Benchmark for Li2B2O4(OH)4 (P21/c)

Density
- expt.: 1.97 g/cm³ (measured density)
- calculated, r2SCAN+rVV10: 2.09 g/cm³

Volume
- expt.: 8.73 Å³/atom (diffraction)
- calculated, r2SCAN+rVV10: 8.32 Å³/atom